Simulation summary

At the DFT (PBEsol) level, tetragonal BaP₄Pd₂ (space group I4/mmm) shows a density of states within about 0.2 eV of the Fermi energy of 0.281 states/eV per atom.

At the r2SCAN meta-GGA level, hexagonal PPdSr (space group P6̄m2) shows a calculated band gap of 0.0 eV.

According to DFT (PBEsol), monoclinic ordered Si₀.₂₅Ge₀.₇₅O₂ (space group C2) has a mass per unit volume of 3.516 g/cc, a nearest-neighbor distance averaged over all atoms of 1.700 Å, a lattice parameter along the a axis of 7.063 Å, a lattice constant b of 7.056 Å, a c-axis length of 7.087 Å and an angle β between the conventional lattice vectors a and c of 90.03 deg.

At the HISS level, rhombohedral AlI₆K₂Tl (space group R3) shows a calculated minimum direct energy gap of 3.225 eV.

According to DFT (PBEsol), trigonal CdHgSe₄Zn₂ (space group P3m1) (remark: doubtful: the gap is so narrow that the bands may be crossed or inverted) has a calculated band gap of 0.1 eV.

At the DFT-LDA level, 3R graphite (C) shows a mean atomic volume of 9 A^3/atom. When C (R-3m) is measured, the volume is 8.74 Å³/atom (diffraction).

According to PBEsol0, monoclinic AgBO₂ (space group C2/c) has a calculated band gap of 3.9 eV.

At the GAM level, TaMo6 (space group R-3m) shows a mean atomic volume of 16 A^3/atom.